Relaxed structures from a DFT study of Ge on Se's site in Sb2Se3 (Pnma)

They can include metastable forms and reference structures, such as a clean host or a free molecule. Learned potentials proposed many of the starting structures, and made any amorphous part.

A periodic cell (GeSb24Se35, charge -2), relaxed in r2SCAN+rVV10 with forces of up to 0.12 eV/Å left:
60
Lattice="0 0 -11.609 0 -11.9659 0 -12.0115 0 0" pbc="T T T"
Sb -4.246 -8.949 -11.202
Sb -4.191 -4.97 -11.213
Sb -4.253 -0.996 -11.196
Se -10.514 -5.046 -11.072
Se -10.418 -9.063 -10.97
Se -10.425 -1.004 -10.964
Se -6.646 -4.989 -10.177
Se -6.637 -8.985 -10.148
Se -6.646 -0.986 -10.143
Sb -11.603 -7.046 -9.615
Sb -11.575 -3.008 -9.604
Sb -11.559 -11.006 -9.516
Se -3.441 -10.963 -9.385
Se -3.499 -6.964 -9.377
Se -3.497 -2.991 -9.376
Se -9.452 -6.983 -8.113
Se -9.427 -3.046 -8.114
Se -9.497 -10.987 -7.887
Sb -5.612 -10.935 -7.824
Sb -5.696 -6.936 -7.822
Sb -5.699 -2.97 -7.832
Se -0.611 -4.994 -7.339
Se -0.599 -8.976 -7.245
Se -0.596 -1.006 -7.242
Se -4.477 -8.896 -6.483
Se -4.501 -4.949 -6.474
Se -4.485 -1.003 -6.483
Sb -10.174 -5.008 -6.445
Sb -10.346 -9.104 -5.925
Sb -10.357 -0.897 -5.906
Sb -1.857 -10.952 -5.419
Sb -1.722 -6.956 -5.352
Sb -1.736 -2.99 -5.355
Se -7.498 -11.001 -5.202
Se -7.551 -7.002 -5.186
Se -7.563 -3.036 -5.185
Se -11.375 -6.96 -4.282
Se -11.389 -3.027 -4.289
Ge -11.489 -10.972 -4.229
Sb -6.35 -5.012 -3.856
Sb -6.363 -8.994 -3.825
Sb -6.372 -1.045 -3.823
Se -2.529 -8.944 -3.572
Se -2.54 -4.976 -3.566
Se -2.546 -1.016 -3.575
Se -8.54 -8.979 -2.277
Se -8.524 -4.995 -2.265
Se -8.549 -1.004 -2.274
Sb -0.294 -9.047 -2.12
Sb -0.32 -0.896 -2.113
Sb -0.429 -4.951 -1.831
Se -5.37 -10.971 -1.532
Se -5.361 -6.994 -1.513
Se -5.371 -2.979 -1.508
Se -1.487 -10.946 -0.67
Se -1.595 -6.929 -0.595
Se -1.588 -2.954 -0.579
Sb -7.764 -10.978 -0.471
Sb -7.743 -6.964 -0.432
Sb -7.755 -3.032 -0.435

A periodic cell (GeSb24Se35), relaxed in r2SCAN+rVV10:
60
Lattice="0 0 -11.609 0 -11.9659 0 -12.0115 0 0" pbc="T T T"
Sb -4.286 -8.988 -11.157
Sb -4.243 -5.034 -11.164
Se -10.474 -9.037 -11.066
Sb -4.266 -1.031 -11.145
Se -10.461 -5.033 -10.983
Se -10.399 -1.022 -10.799
Se -6.655 -9.019 -10.101
Se -6.663 -5.004 -10.133
Se -6.652 -1.033 -10.104
Sb -11.818 -7.008 -9.936
Sb -11.656 -10.913 -9.585
Sb -11.625 -3.057 -9.436
Se -3.466 -11.005 -9.348
Se -3.534 -6.988 -9.349
Se -3.463 -3.016 -9.339
Se -9.583 -7.042 -8.124
Se -9.517 -10.917 -8.008
Se -9.428 -3.059 -8.03
Sb -5.639 -10.983 -7.78
Sb -5.741 -6.931 -7.783
Sb -5.641 -2.977 -7.777
Se -0.77 -8.826 -7.458
Se -0.642 -4.947 -7.296
Se -0.554 -0.969 -7.29
Se -4.549 -8.913 -6.456
Sb -10.38 -8.889 -6.432
Se -4.492 -4.985 -6.418
Se -4.454 -1.015 -6.399
Sb -10.235 -4.998 -6.292
Sb -10.287 -0.911 -5.967
Sb -1.892 -10.631 -5.738
Sb -1.618 -2.836 -5.42
Se -7.557 -11.036 -5.189
Se -7.579 -7.049 -5.179
Sb -1.822 -6.775 -5.225
Se -7.547 -3.06 -5.171
Se -11.246 -3.028 -4.386
Se -11.436 -6.97 -4.281
Ge -11.817 -11.253 -4.192
Sb -6.397 -9.035 -3.817
Sb -6.374 -5.054 -3.833
Sb -6.358 -1.05 -3.841
Se -1.897 -0.704 -3.673
Se -2.587 -8.931 -3.611
Se -2.503 -4.831 -3.494
Se -8.563 -9.013 -2.26
Se -8.53 -1.032 -2.264
Sb -0.306 -9.215 -2.241
Se -8.543 -5.031 -2.247
Sb -0.332 -4.953 -1.902
Se -5.355 -10.995 -1.511
Se -5.36 -7.025 -1.48
Se -5.358 -3.019 -1.527
Sb -0.028 -1.03 -1.524
Se -1.476 -11.014 -0.593
Se -1.57 -6.825 -0.601
Se -1.531 -2.937 -0.559
Sb -7.743 -11.011 -0.472
Sb -7.752 -7.006 -0.427
Sb -7.717 -3.05 -0.449

A periodic cell (GeSb24Se35, charge -1, atomic moments summing to 0.6 μB), relaxed in r2SCAN+rVV10 with forces of up to 0.10 eV/Å left:
60
Lattice="0 0 -11.609 0 -11.9659 0 -12.0115 0 0" pbc="T T T"
Sb -4.256 -8.944 -11.19
Sb -4.231 -4.945 -11.211
Sb -4.264 -0.983 -11.197
Se -10.454 -9.021 -10.964
Se -10.487 -5.009 -11.016
Se -10.434 -1.015 -10.946
Se -6.658 -4.989 -10.188
Se -6.643 -8.979 -10.141
Se -6.649 -0.989 -10.142
Sb -11.62 -7.022 -9.582
Sb -11.623 -2.997 -9.609
Sb -11.603 -10.999 -9.541
Se -3.447 -10.964 -9.389
Se -3.479 -6.96 -9.39
Se -3.49 -2.991 -9.385
Se -9.473 -6.978 -8.072
Se -9.467 -3.046 -8.061
Se -9.479 -10.99 -7.959
Sb -5.611 -10.935 -7.821
Sb -5.665 -6.934 -7.811
Sb -5.671 -2.964 -7.81
Se -0.619 -8.98 -7.275
Se -0.63 -4.984 -7.296
Se -0.607 -0.977 -7.243
Se -4.468 -8.901 -6.481
Se -4.473 -4.948 -6.458
Se -4.462 -0.996 -6.474
Sb -10.215 -5.041 -6.343
Sb -10.284 -0.964 -6.076
Sb -10.338 -9.143 -6.026
Sb -1.868 -10.911 -5.371
Sb -1.73 -6.921 -5.362
Sb -1.728 -2.952 -5.343
Se -7.502 -11.013 -5.217
Se -7.545 -7 -5.199
Se -7.543 -3.03 -5.192
Ge -11.438 -11.034 -4.252
Se -11.378 -7.006 -4.298
Se -11.358 -2.986 -4.303
Sb -6.386 -8.998 -3.822
Sb -6.356 -5.017 -3.849
Sb -6.369 -1.036 -3.82
Se -2.556 -8.94 -3.555
Se -2.497 -4.964 -3.554
Se -2.526 -1.001 -3.542
Se -8.565 -8.99 -2.284
Se -8.536 -4.996 -2.273
Se -8.554 -1.005 -2.279
Sb -0.305 -0.901 -2.06
Sb -0.37 -9.03 -2.05
Sb -0.352 -4.952 -1.89
Se -5.378 -10.971 -1.531
Se -5.371 -6.999 -1.531
Se -5.376 -2.984 -1.514
Se -1.521 -10.952 -0.633
Se -1.51 -6.979 -0.642
Se -1.556 -3.011 -0.587
Sb -7.763 -10.985 -0.473
Sb -7.765 -3.027 -0.452
Sb -7.747 -6.978 -0.449

A periodic cell (GeSb24Se35, charge +2), relaxed in r2SCAN+rVV10:
60
Lattice="0 0 -11.609 0 -11.9659 0 -12.0115 0 0" pbc="T T T"
Sb -4.239 -8.958 -11.177
Sb -4.216 -4.968 -11.207
Sb -4.242 -0.988 -11.18
Se -10.462 -1.043 -10.957
Se -10.466 -8.995 -10.945
Se -10.377 -4.996 -10.881
Se -6.59 -4.988 -10.162
Se -6.619 -8.946 -10.133
Se -6.612 -1.011 -10.115
Sb -11.674 -3.044 -9.651
Sb -11.716 -11.004 -9.65
Sb -11.659 -6.973 -9.643
Se -3.448 -10.947 -9.376
Se -3.408 -6.952 -9.402
Se -3.414 -3.007 -9.393
Se -9.449 -10.997 -8.156
Se -9.487 -7 -8.032
Se -9.5 -3.005 -8.009
Sb -5.624 -10.934 -7.807
Sb -5.582 -6.898 -7.83
Sb -5.593 -2.997 -7.834
Se -0.642 -9.072 -7.247
Se -0.653 -4.99 -7.172
Se -0.655 -0.895 -7.207
Se -4.437 -8.901 -6.468
Se -4.42 -0.98 -6.488
Sb -10.153 -9.019 -6.398
Se -4.412 -4.947 -6.419
Sb -10.156 -1.026 -6.349
Sb -10.278 -4.999 -6.109
Ge -0.478 -10.958 -5.581
Sb -1.721 -2.998 -5.272
Se -7.527 -10.998 -5.223
Se -7.515 -7.022 -5.225
Sb -1.732 -6.963 -5.231
Se -7.513 -2.997 -5.235
Sb -3.017 -10.922 -4.718
Se -11.313 -2.967 -4.282
Se -11.325 -7.011 -4.247
Sb -6.352 -9.004 -3.856
Sb -6.377 -5.014 -3.849
Sb -6.367 -1.02 -3.846
Se -2.411 -4.977 -3.464
Se -2.542 -1.14 -3.267
Se -2.513 -8.792 -3.231
Se -8.527 -9 -2.276
Se -8.545 -4.98 -2.281
Se -8.525 -0.994 -2.267
Sb -0.113 -4.988 -2.085
Sb -0.165 -9.005 -1.809
Sb -0.233 -0.936 -1.821
Se -5.355 -6.98 -1.569
Se -5.341 -10.981 -1.501
Se -5.342 -2.978 -1.542
Se -1.325 -6.972 -0.613
Se -1.369 -2.977 -0.628
Sb -7.712 -10.976 -0.461
Se -1.504 -10.929 -0.515
Sb -7.706 -7.002 -0.489
Sb -7.707 -2.99 -0.48

A periodic cell (GeSb24Se35, charge +1, atomic moments summing to 0.6 μB), relaxed in r2SCAN+rVV10:
60
Lattice="0 0 -11.609 0 -11.9659 0 -12.0115 0 0" pbc="T T T"
Sb -4.255 -5.016 -11.179
Se -10.505 -8.993 -11.07
Sb -4.276 -8.987 -11.148
Sb -4.272 -1.03 -11.147
Se -10.433 -4.968 -10.937
Se -10.434 -1.018 -10.796
Se -6.65 -5.014 -10.154
Se -6.648 -9.017 -10.101
Se -6.651 -1.038 -10.1
Sb -11.733 -6.971 -9.822
Sb -11.704 -10.9 -9.595
Sb -11.713 -3.034 -9.47
Se -3.458 -11.006 -9.353
Se -3.49 -6.989 -9.367
Se -3.463 -3.027 -9.352
Se -9.509 -10.914 -8.07
Se -9.564 -7.043 -8.1
Se -9.481 -3.014 -8.012
Sb -5.63 -10.986 -7.783
Sb -5.689 -6.934 -7.781
Sb -5.629 -2.98 -7.761
Se -0.751 -8.819 -7.45
Se -0.658 -4.932 -7.266
Se -0.609 -0.956 -7.321
Se -4.526 -8.922 -6.452
Sb -10.363 -8.928 -6.431
Se -4.468 -4.984 -6.402
Se -4.444 -1.019 -6.398
Sb -10.28 -4.99 -6.196
Sb -10.263 -0.989 -6.165
Sb -1.879 -10.61 -5.687
Sb -1.64 -2.828 -5.424
Se -7.567 -11.046 -5.202
Se -7.578 -7.056 -5.195
Sb -1.837 -6.774 -5.237
Se -7.547 -3.058 -5.186
Se -11.249 -3.003 -4.395
Se -11.437 -6.961 -4.273
Ge -11.782 -11.325 -4.162
Sb -6.412 -9.044 -3.822
Sb -6.396 -5.063 -3.819
Sb -6.373 -1.05 -3.84
Se -1.918 -0.693 -3.665
Se -2.591 -8.913 -3.593
Se -2.489 -4.83 -3.493
Se -8.573 -9.024 -2.257
Se -8.544 -1.038 -2.26
Se -8.565 -5.036 -2.248
Sb -0.354 -9.102 -2.125
Sb -0.3 -4.963 -1.959
Se -5.353 -11.005 -1.514
Se -5.361 -7.03 -1.507
Se -5.357 -3.03 -1.529
Sb -0.024 -1.018 -1.52
Se -1.483 -6.96 -0.68
Se -1.493 -10.999 -0.563
Se -1.527 -2.97 -0.565
Sb -7.729 -11.024 -0.464
Sb -7.724 -3.055 -0.464
Sb -7.739 -7.031 -0.44

A periodic cell (GeSb24Se35, charge +4), relaxed in r2SCAN+rVV10:
60
Lattice="0 0 -11.609 0 -11.9659 0 -12.0115 0 0" pbc="T T T"
Sb -4.271 -8.947 -11.231
Sb -4.285 -1.027 -11.237
Sb -4.223 -4.984 -11.08
Se -10.533 -8.979 -10.972
Se -10.507 -1.018 -10.978
Se -10.483 -4.986 -10.841
Se -6.739 -5.02 -10.211
Se -6.665 -8.971 -10.15
Se -6.67 -1.013 -10.141
Sb -11.751 -10.973 -9.649
Sb -11.759 -6.971 -9.577
Sb -11.752 -2.997 -9.599
Se -3.474 -10.97 -9.419
Se -3.533 -6.963 -9.365
Se -3.539 -3.018 -9.368
Se -9.507 -10.973 -8.132
Sb -5.662 -10.94 -7.995
Se -9.552 -7.063 -8.019
Se -9.557 -2.91 -8.02
Sb -5.7 -6.935 -7.665
Sb -5.711 -2.981 -7.668
Se -0.707 -9.027 -7.26
Se -0.656 -4.975 -7.285
Se -0.712 -0.885 -7.212
Sb -10.278 -8.994 -6.403
Se -4.537 -8.982 -6.444
Se -4.465 -4.949 -6.39
Sb -10.278 -1.004 -6.361
Se -4.552 -0.932 -6.441
Sb -10.368 -4.978 -6.078
Sb -2.236 -10.932 -5.546
Sb -1.769 -6.962 -5.332
Sb -1.779 -2.922 -5.334
Se -7.507 -11.027 -5.184
Se -7.536 -7.023 -5.19
Se -7.53 -3.026 -5.19
Se -11.383 -6.951 -4.296
Se -11.378 -2.986 -4.321
Ge -9.557 -10.995 -3.75
Sb -6.308 -8.942 -3.764
Sb -6.386 -5.022 -3.83
Sb -6.304 -1.106 -3.757
Se -2.355 -9.072 -3.618
Se -2.352 -0.844 -3.612
Se -2.525 -4.962 -3.519
Se -8.614 -9.05 -2.348
Se -8.592 -0.961 -2.334
Se -8.584 -5.003 -2.246
Sb -0.304 -4.971 -2.122
Sb -0.2 -9.001 -1.791
Sb -0.208 -0.918 -1.779
Se -5.408 -7.026 -1.588
Se -5.381 -10.979 -1.51
Se -5.422 -2.988 -1.549
Se -1.485 -7.016 -0.677
Se -1.504 -2.889 -0.688
Se -1.556 -10.928 -0.56
Sb -7.723 -6.909 -0.418
Sb -7.738 -3.122 -0.388
Sb -7.704 -10.992 -0.325

A periodic cell (GeSb24Se35, charge +3, atomic moments summing to 0.5 μB), relaxed in r2SCAN+rVV10:
60
Lattice="0 0 -11.609 0 -11.9659 0 -12.0115 0 0" pbc="T T T"
Sb -4.275 -8.952 -11.229
Sb -4.296 -1.027 -11.24
Sb -4.233 -4.979 -11.091
Se -10.556 -8.982 -10.99
Se -10.529 -1.015 -10.988
Se -10.435 -4.988 -10.864
Se -6.67 -8.975 -10.159
Se -6.755 -5.023 -10.236
Se -6.681 -1.013 -10.151
Sb -11.76 -10.975 -9.653
Sb -11.742 -6.983 -9.571
Sb -11.727 -3.012 -9.59
Se -3.456 -10.977 -9.437
Se -3.545 -6.96 -9.377
Se -3.553 -3.018 -9.376
Se -9.518 -10.971 -8.161
Se -9.529 -7.056 -8.021
Se -9.527 -2.936 -8.02
Sb -5.596 -10.941 -7.942
Sb -5.701 -6.944 -7.641
Sb -5.718 -2.978 -7.641
Se -0.72 -8.963 -7.361
Se -0.651 -4.972 -7.274
Se -0.713 -0.952 -7.304
Sb -10.338 -8.994 -6.436
Se -4.473 -8.969 -6.445
Se -4.446 -4.951 -6.39
Sb -10.315 -1.004 -6.404
Se -4.491 -0.944 -6.444
Sb -10.356 -4.988 -6.089
Sb -1.985 -10.914 -5.286
Sb -1.776 -6.957 -5.317
Sb -1.765 -2.91 -5.344
Se -7.505 -11.031 -5.21
Se -7.519 -7.02 -5.194
Se -7.517 -3.028 -5.187
Se -11.387 -6.974 -4.299
Se -11.369 -2.974 -4.33
Ge -9.562 -10.996 -3.774
Sb -6.302 -8.95 -3.776
Sb -6.369 -5.023 -3.814
Sb -6.297 -1.096 -3.765
Se -2.498 -8.951 -3.503
Se -2.493 -4.956 -3.525
Se -2.457 -0.943 -3.516
Se -8.616 -9.055 -2.366
Se -8.575 -5.008 -2.264
Se -8.59 -0.955 -2.345
Sb -0.288 -4.958 -2.081
Sb -0.286 -8.969 -1.84
Sb -0.268 -0.931 -1.818
Se -5.417 -7.033 -1.598
Se -5.439 -2.985 -1.558
Se -5.392 -10.982 -1.514
Se -1.498 -2.921 -0.659
Se -1.58 -10.924 -0.578
Se -1.479 -6.96 -0.64
Sb -7.734 -6.917 -0.415
Sb -7.765 -3.128 -0.391
Sb -7.715 -10.993 -0.325

A periodic cell (GeSb24Se35, charge -2), relaxed in r2SCAN+rVV10:
60
Lattice="0 0 -11.609 0 -11.9659 0 -12.0115 0 0" pbc="T T T"
Sb -4.244 -4.978 -11.163
Sb -4.212 -8.973 -11.137
Sb -4.204 -0.975 -11.134
Se -10.48 -8.978 -11.036
Se -10.481 -5.031 -10.996
Se -10.463 -1.073 -11.013
Se -6.63 -8.986 -10.083
Se -6.637 -4.991 -10.115
Se -6.618 -0.986 -10.082
Sb -11.727 -3.017 -9.75
Sb -11.72 -7.018 -9.741
Sb -11.456 -10.998 -9.5
Se -3.459 -10.961 -9.327
Se -3.478 -6.967 -9.324
Se -3.478 -2.995 -9.324
Ge -9.181 -10.97 -8.13
Se -9.541 -6.966 -8.086
Se -9.539 -3.04 -8.09
Sb -5.752 -10.944 -7.849
Sb -5.667 -6.956 -7.765
Sb -5.667 -2.962 -7.765
Se -0.69 -4.974 -7.291
Se -0.617 -8.953 -7.248
Se -0.604 -1.001 -7.25
Sb -10.129 -9.081 -6.409
Se -4.525 -8.949 -6.44
Se -4.489 -4.957 -6.403
Se -4.519 -0.976 -6.431
Sb -10.113 -0.924 -6.427
Sb -10.322 -5.003 -6.284
Sb -1.672 -10.938 -5.389
Sb -1.763 -6.982 -5.361
Sb -1.749 -2.923 -5.36
Se -7.522 -11.009 -5.137
Se -7.568 -7.009 -5.14
Se -7.572 -3.037 -5.14
Se -11.363 -10.963 -4.258
Se -11.47 -6.912 -4.198
Se -11.456 -3.033 -4.206
Sb -6.358 -8.997 -3.796
Sb -6.347 -5.026 -3.826
Sb -6.354 -1.051 -3.808
Se -2.559 -8.968 -3.578
Se -2.546 -0.965 -3.561
Se -2.612 -4.958 -3.542
Se -8.527 -8.988 -2.226
Se -8.536 -4.995 -2.234
Sb -0.369 -4.965 -2.161
Se -8.525 -1.007 -2.227
Sb -0.401 -8.966 -2.001
Sb -0.389 -0.939 -2.004
Se -5.352 -10.967 -1.455
Se -5.356 -6.99 -1.47
Se -5.352 -2.988 -1.466
Se -1.591 -10.93 -0.658
Se -1.563 -6.966 -0.62
Se -1.547 -2.926 -0.616
Sb -7.734 -10.989 -0.401
Sb -7.75 -6.996 -0.428
Sb -7.746 -3.013 -0.432

A periodic cell (GeSb24Se35), relaxed in r2SCAN+rVV10 with forces of up to 0.12 eV/Å left:
60
Lattice="0 0 -11.609 0 -11.9659 0 -12.0115 0 0" pbc="T T T"
Sb -4.243 -8.949 -11.207
Sb -4.243 -4.969 -11.182
Sb -4.181 -0.966 -11.2
Se -10.555 -8.919 -10.989
Se -10.473 -4.993 -10.954
Se -10.34 -0.892 -10.626
Se -6.624 -8.97 -10.113
Se -6.624 -4.974 -10.117
Se -6.562 -0.982 -10.118
Sb -11.771 -6.937 -9.729
Sb -11.699 -3.003 -9.537
Se -3.435 -10.962 -9.386
Sb -11.683 -10.795 -9.368
Se -3.467 -6.968 -9.365
Se -3.419 -2.986 -9.366
Ge -9.176 -11.564 -8.678
Se -9.598 -6.987 -8.017
Se -9.486 -3.126 -8.039
Sb -5.635 -10.948 -7.869
Sb -5.636 -6.945 -7.81
Sb -5.585 -2.962 -7.798
Se -0.752 -8.972 -7.293
Se -0.607 -1.042 -7.289
Se -0.672 -4.971 -7.243
Sb -10.114 -1.004 -6.496
Se -4.505 -8.945 -6.44
Se -4.465 -4.974 -6.403
Se -4.484 -0.948 -6.421
Sb -10.437 -8.843 -6.184
Sb -10.291 -5.005 -6.214
Sb -1.698 -2.969 -5.37
Sb -1.775 -10.937 -5.298
Sb -1.855 -6.94 -5.308
Se -7.627 -10.993 -5.216
Se -7.594 -7.021 -5.185
Se -7.567 -3.04 -5.182
Se -11.359 -7.059 -4.379
Se -11.413 -10.982 -4.261
Se -11.411 -3.033 -4.182
Sb -6.42 -9.018 -3.86
Sb -6.447 -1.008 -3.857
Sb -6.395 -5.024 -3.819
Se -2.54 -8.952 -3.538
Se -2.485 -5.028 -3.52
Se -2.519 -1.014 -3.514
Se -8.563 -8.98 -2.229
Se -8.56 -4.987 -2.237
Se -8.577 -0.993 -2.218
Sb -0.321 -0.905 -2.104
Sb -0.283 -4.912 -1.964
Sb -0.341 -8.97 -1.891
Se -5.338 -10.973 -1.49
Se -5.364 -6.982 -1.5
Se -5.355 -2.992 -1.527
Se -1.551 -10.94 -0.674
Se -1.562 -6.936 -0.592
Se -1.417 -2.946 -0.608
Sb -7.72 -2.996 -0.453
Sb -7.72 -10.962 -0.432
Sb -7.748 -6.988 -0.434

A periodic cell (GeSb24Se35, charge -1, atomic moments summing to 0.6 μB), relaxed in r2SCAN+rVV10:
60
Lattice="0 0 -11.609 0 -11.9659 0 -12.0115 0 0" pbc="T T T"
Sb -4.218 -8.962 -11.156
Sb -4.242 -4.97 -11.166
Sb -4.21 -0.973 -11.145
Se -10.493 -8.983 -10.991
Se -10.453 -5.015 -10.984
Se -10.444 -1.004 -10.933
Se -6.619 -8.98 -10.091
Se -6.632 -4.988 -10.122
Se -6.607 -0.981 -10.085
Sb -11.733 -6.99 -9.743
Sb -11.695 -3 -9.709
Sb -11.556 -10.948 -9.463
Se -3.445 -10.959 -9.344
Se -3.462 -6.964 -9.341
Se -3.455 -2.991 -9.338
Ge -9.168 -11.003 -8.132
Se -9.549 -6.962 -8.074
Se -9.516 -3.049 -8.071
Sb -5.701 -10.942 -7.852
Sb -5.64 -6.955 -7.771
Sb -5.638 -2.962 -7.769
Se -0.684 -8.969 -7.319
Se -0.682 -4.976 -7.276
Se -0.615 -1.007 -7.272
Sb -10.239 -9.033 -6.472
Se -4.504 -8.944 -6.428
Se -4.471 -4.957 -6.398
Sb -10.141 -0.96 -6.44
Se -4.502 -0.967 -6.427
Sb -10.324 -4.998 -6.235
Sb -1.698 -10.963 -5.352
Sb -1.755 -6.968 -5.345
Sb -1.722 -2.953 -5.347
Se -7.551 -11.008 -5.167
Se -7.569 -7.013 -5.164
Se -7.562 -3.037 -5.158
Se -11.37 -10.96 -4.269
Se -11.41 -6.968 -4.252
Se -11.412 -3.034 -4.209
Sb -6.375 -9.001 -3.822
Sb -6.36 -5.027 -3.827
Sb -6.371 -1.038 -3.827
Se -2.538 -8.965 -3.559
Se -2.553 -4.988 -3.54
Se -2.51 -0.993 -3.53
Se -8.543 -8.987 -2.236
Se -8.54 -4.995 -2.237
Se -8.536 -1.003 -2.237
Sb -0.313 -4.969 -2.124
Sb -0.373 -8.982 -1.999
Sb -0.342 -0.944 -1.988
Se -5.345 -10.968 -1.473
Se -5.352 -6.988 -1.487
Se -5.352 -2.986 -1.487
Se -1.575 -10.946 -0.655
Se -1.531 -6.955 -0.628
Se -1.495 -2.955 -0.627
Sb -7.731 -10.985 -0.434
Sb -7.739 -6.998 -0.434
Sb -7.739 -3.012 -0.445

A periodic cell (GeSb24Se35, charge +2), relaxed in r2SCAN+rVV10:
60
Lattice="0 0 -11.609 0 -11.9659 0 -12.0115 0 0" pbc="T T T"
Sb -4.281 -8.941 -11.189
Sb -4.268 -4.959 -11.191
Sb -4.153 -0.959 -11.223
Se -10.53 -9.045 -10.869
Se -10.512 -5.004 -10.869
Se -10.518 -0.958 -10.9
Se -6.644 -8.951 -10.106
Se -6.634 -4.959 -10.104
Se -6.551 -0.973 -10.128
Sb -11.748 -7.041 -9.6
Sb -11.772 -3.033 -9.515
Se -3.426 -10.954 -9.394
Se -3.441 -6.956 -9.369
Se -3.421 -2.965 -9.383
Sb -11.635 -10.977 -9.28
Ge -9.043 -0.36 -8.964
Se -9.524 -2.785 -8.056
Se -9.53 -7.011 -8.047
Sb -5.597 -10.939 -7.86
Sb -5.602 -6.93 -7.819
Sb -5.582 -2.953 -7.813
Se -0.607 -4.911 -7.356
Se -0.683 -8.987 -7.288
Se -0.738 -0.96 -7.212
Se -4.478 -8.941 -6.425
Se -4.456 -4.941 -6.395
Se -4.475 -0.939 -6.412
Sb -10.269 -5.051 -6.275
Sb -10.359 -8.849 -6.168
Sb -10.483 -1.029 -5.945
Sb -1.816 -3.015 -5.355
Sb -1.842 -10.892 -5.34
Sb -1.815 -6.936 -5.272
Se -7.631 -10.99 -5.245
Se -7.578 -6.995 -5.216
Se -7.581 -3.01 -5.214
Se -11.248 -6.967 -4.445
Se -11.364 -2.959 -4.321
Se -11.457 -10.924 -4.237
Sb -6.419 -9.016 -3.896
Sb -6.432 -0.992 -3.888
Sb -6.414 -4.988 -3.832
Se -2.567 -1.02 -3.568
Se -2.451 -8.841 -3.507
Se -2.35 -4.981 -3.484
Se -8.572 -8.956 -2.256
Se -8.581 -0.984 -2.264
Se -8.572 -4.967 -2.233
Sb -0.407 -0.896 -2.082
Sb -0.26 -8.941 -1.795
Sb -0.175 -4.96 -1.717
Se -5.339 -10.954 -1.524
Se -5.377 -6.964 -1.507
Se -5.354 -2.977 -1.525
Se -1.603 -10.897 -0.724
Se -1.524 -6.907 -0.551
Se -1.447 -2.941 -0.586
Sb -7.735 -10.941 -0.54
Sb -7.724 -2.983 -0.471
Sb -7.741 -6.978 -0.426

A periodic cell (GeSb24Se35, charge +1, atomic moments summing to 0.5 μB), relaxed in r2SCAN+rVV10 with forces of up to 0.16 eV/Å left:
60
Lattice="0 0 -11.609 0 -11.9659 0 -12.0115 0 0" pbc="T T T"
Sb -4.27 -8.964 -11.205
Sb -4.267 -4.973 -11.186
Sb -4.207 -0.978 -11.204
Se -10.523 -8.967 -10.94
Se -10.488 -4.993 -10.918
Se -10.413 -0.919 -10.691
Se -6.642 -8.971 -10.127
Se -6.64 -4.983 -10.112
Se -6.587 -0.989 -10.122
Sb -11.721 -6.981 -9.638
Sb -11.736 -3.022 -9.508
Se -3.44 -10.965 -9.397
Sb -11.7 -10.836 -9.35
Se -3.454 -6.976 -9.379
Se -3.431 -2.99 -9.38
Ge -9.192 -11.782 -8.718
Se -9.543 -7.002 -8.025
Se -9.512 -3.031 -8.014
Sb -5.612 -10.955 -7.849
Sb -5.614 -6.948 -7.821
Sb -5.593 -2.969 -7.805
Se -0.693 -8.961 -7.264
Se -0.63 -4.96 -7.289
Se -0.694 -1.001 -7.299
Se -4.484 -8.953 -6.433
Se -4.463 -4.97 -6.409
Se -4.477 -0.957 -6.42
Sb -10.246 -5.002 -6.258
Sb -10.319 -1.046 -6.278
Sb -10.384 -8.813 -6.109
Sb -1.732 -2.985 -5.36
Sb -1.795 -10.897 -5.312
Sb -1.82 -6.918 -5.292
Se -7.627 -11.007 -5.238
Se -7.585 -7.025 -5.2
Se -7.569 -3.029 -5.209
Se -11.322 -7.008 -4.369
Se -11.413 -10.969 -4.272
Se -11.34 -2.957 -4.316
Sb -6.422 -9.03 -3.876
Sb -6.443 -1.008 -3.872
Sb -6.415 -5.016 -3.815
Se -2.49 -8.905 -3.524
Se -2.407 -4.974 -3.5
Se -2.518 -1.018 -3.538
Se -8.574 -8.982 -2.251
Se -8.582 -4.985 -2.244
Se -8.587 -1.002 -2.241
Sb -0.343 -0.893 -2.085
Sb -0.291 -8.953 -1.871
Sb -0.235 -4.922 -1.814
Se -5.352 -10.977 -1.51
Se -5.379 -6.983 -1.524
Se -5.37 -2.999 -1.53
Se -1.567 -10.914 -0.708
Se -1.526 -6.908 -0.594
Se -1.434 -2.923 -0.581
Sb -7.74 -10.965 -0.481
Sb -7.736 -2.998 -0.461
Sb -7.751 -6.994 -0.445
